DFT results

When BiOF (P4/nmm) is measured, the volume is 14.57 Å³/atom (diffraction). BiOF (space group Pnma, orthorhombic) was studied in r2SCAN+D4, where its volume per atom equals 14.4 Å3/atom.